First-principles data

- IrNiSn4 (P4/mmm, no. 123): PET-OMat-S (machine-learned potential) single-crystal elastic constant C44 30.79 GPa, isotropic Poisson ratio (VRH) 0.331, polycrystalline longitudinal elastic wave velocity vl 3.804 km s⁻¹, polycrystalline shear wave velocity 1.913 km s⁻¹, Debye temperature derived from elastic moduli 229.9 K
- inverse perovskite Sr3NSb: PBEsol Hill-averaged shear modulus GH 41.36 GPa, Hill Young's modulus EH 97.42 GPa, single-crystal elastic constant C11 111.1 GPa, single-crystal elastic constant C12 20.02 GPa, single-crystal elastic constant C44 38.80 GPa, isotropic Poisson ratio (VRH) 0.178
- Li2ZnGeTe4 (I-4): r2SCAN atomic volume 30.0 Å³ per atom
- Sr2Au3Sn (R-3m, no. 166): PBEsol single-crystal elastic constant C33 120.6 GPa, single-crystal elastic constant C44 26.64 GPa, direction-averaged Drude plasma frequency 5.237 eV, in-plane Drude plasma frequency 4.689 eV, c-axis unscreened plasma energy 6.188 eV, (ρλ)_avg over directions 14.59 10⁻¹⁶ Ω m²
- ScSi2NbO8 (I-4): PET-OMat-S+D3(BJ) (machine-learned potential) bulk modulus B 227 GPa
- TiWSi2 (Pmn21, no. 31): LDA (remark: doubtful: it includes the strain energy of another functional's geometry) formation energy from the elements -0.45 eV atom⁻¹
- Cs2KOI (P4/mmm): SevenNet-l3i5 (machine-learned potential) atomic volume 38.9 Å³ per atom
- Ba2Sr2Pd (P4/mmm, no. 123): HSE06 theoretical E_gap 0.00 eV
- Cu2ZnCl4 (I-42m, no. 121): r2SCAN low-frequency dielectric constant 5.9
- PN2F5 (P1, no. 1): PET-MAD-S 1.6+D3(BJ) (machine-learned potential) lowest q = 0 optical phonon frequency ν_opt (minus sign if imaginary) 16.51 cm-1
- Zr4B2SnGe (P-6m2, no. 187): r²SCAN-L atomic volume 18.6 Å³ per atom
- Al3As2Sb (P3m1, no. 156): SCAN+rVV10 directional harmonic mean hole mass ⟨1/mh*⟩⁻¹ 0.246 m₀
- Pt2Se2ClF3 (P1, no. 1): r²SCAN+rVV10 formation energy from the elements -0.98 eV atom⁻¹
- dicopper tin trisulfide (Cu2SnS3) (Imm2, no. 44), at p = 6 GPa: HSE06 atomic volume 18.9 Å³ per atom; vs experiment: Cu2SnS3 (Cc) at ambient pressure: volume 20.06 Å³/atom (293 K, diffraction)
- La2Lu2S4TeSe (C2, no. 5): PBEsol electron effective mass 0.52 m₀
- ScIn3GaN5 (R3m, no. 160), (0001) biaxial strain, ε = -1.5%: r2SCAN (remark: without LO-TO splitting) highest phonon wavenumber at q = 0 (without LO–TO splitting) 701 cm-1